{"compound": "Nb4CN3", "space_group": "No. 156", "system": "-1.5% biaxial strain in the (0001) plane", "method": "PET-MAD-S 1.6 (machine-learned potential)", "V/N [Å³/atom]": 13.4}
{"compound": "ReMoO6", "space_group": "No. 65", "system": "-0.75% biaxial strain in the (100) plane", "method": "PET-MAD-S 1.6 (machine-learned potential)", "V/N [Å³/atom]": 14.4}
{"compound": "ScAgI4", "space_group": "P2/m", "method": "PBE+D3(BJ)", "remark": "without LO-TO splitting", "top zone-centre optical mode [cm-1]": 231}
{"compound": "ZrNbO4", "space_group": "No. 115", "method": "DFT-PBEsol", "V/N [Å³/atom]": 10.7}
{"compound": "cinnabar-type HgSe", "method": "PBE+D3(BJ)", "Voigt–Reuss–Hill shear modulus [GPa]": 14.32, "VRH Young's modulus [GPa]": 36.77, "elastic stiffness c11 [GPa]": 44.39, "elastic stiffness c12 [GPa]": 13.29, "elastic stiffness c13 [GPa]": 22.69, "experiment": "HgSe (F-43m): shear modulus 14.8 GPa (isotropic average of measured elastic constants)"}
{"compound": "α-quartz SiO2", "space_group": "No. 154", "method": "DFT (r2SCAN)", "V/N [Å³/atom]": 12.7, "experiment": "volume 12.58 Å³/atom (298 K, diffraction)"}
{"compound": "Ga2NAs", "space_group": "Cm", "system": "+0.5% biaxial strain in the (001) plane", "method": "MACE-MPA-0 (machine-learned potential)", "strain energy [meV/atom]": 0.247, "average in-plane stress (tensile positive) [GPa]": 0.460}
{"compound": "Tl2CdGeTe4", "space_group": "No. 121", "method": "PET-MAD-S 1.6 (machine-learned potential)", "V/N [Å³/atom]": 32.8, "experiment": "volume 31.08 Å³/atom (175 K, diffraction)"}
{"compound": "δ-MoN", "space_group": "No. 186", "system": "-2% biaxial strain in the (0001) plane", "method": "DFT (LDA)", "lattice strain perpendicular to the (0001) planes [%]": 1.292}
{"compound": "TaWAl6", "space_group": "No. 123", "method": "EAM (force field)", "remark": "without LO-TO splitting", "top zone-centre optical mode [cm-1]": 282}
{"compound": "GeSi5C6", "space_group": "P3m1", "method": "DFT (LDA)", "computed band gap [eV]": 1.68}
{"compound": "RuVCN", "space_group": "P63mc", "method": "SevenNet-l3i5 (machine-learned potential)", "remark": "without LO-TO splitting", "top zone-centre optical mode [cm-1]": 923}
{"compound": "Cu2InAlO4", "space_group": "No. 10", "system": "-2.4% biaxial strain in the (001) plane, other dimensions held", "method": "MACE-MPA-0 (machine-learned potential)", "strain energy [meV/atom]": 13.76, "average in-plane stress (tensile positive) [GPa]": -7.910}
{"compound": "PtSi", "space_group": "No. 198", "method": "MACE-MPA-0 (machine-learned potential)", "formation energy per atom [eV atom⁻¹]": -0.46, "experiment": "PtSi (Pnma): formation enthalpy -120 kJ/mol (298.15 K)"}
{"compound": "Fe2CoNi", "space_group": "No. 187", "method": "PET-OMat-S (machine-learned potential)", "formation energy per atom [eV atom⁻¹]": 0.04}
{"compound": "Se", "space_group": "No. 152", "method": "DFT (LDA)", "V/N [Å³/atom]": 23.1, "experiment": "volume 27.26 Å³/atom (diffraction)"}
{"compound": "CuRu3Al2", "space_group": "No. 164", "method": "DFT-PBEsol", "mean density of states in a window of roughly ±0.2 eV centred on EF [states/eV per atom]": 1.122}
{"compound": "CsCl-type RuAl", "system": "+0.8% uniaxial strain along [001]", "method": "DFT-PBE", "remark": "without LO-TO splitting", "top zone-centre optical mode [cm-1]": 308}
{"compound": "Be3VO4", "space_group": "No. 221", "method": "revPBE", "magnetic moment [μB/atom]": 0.00}
{"compound": "Ga3NPAs", "space_group": "P3m1", "method": "DFT-PBEsol", "mean density of states in a window of roughly ±0.2 eV centred on EF [states/eV per atom]": 0.086}
{"compound": "Cd7S2Se5", "space_group": "Immm", "system": "Immm order with 43% unlike pairs", "method": "DFT-PBE", "total energy with respect to the Immm configuration with 48% unlike-atom pairs [meV/atom]": 0.848}
{"compound": "Ga3PAsSb", "space_group": "P3m1", "method": "DFT-PBE", "V/N [Å³/atom]": 24.8}
{"compound": "K2SnCl6", "space_group": "No. 14", "method": "DFT-PBE", "smallest separation between any tin atom and another atom [Å]": 2.465}
{"compound": "tetragonal SrRuO3", "space_group": "No. 140", "method": "PW91", "mean density of states in a window of roughly ±0.2 eV centred on EF [states/eV per atom]": 0.462, "spin polarization ratio near the Fermi energy [%]": -29.91, "largest single-site spin moment (m_max) [Bohr magnetons]": 1.189, "experiment": "SrRuO3 (Pnma): ordered moment 1.4 μB (for Ru, neutron powder diffraction)"}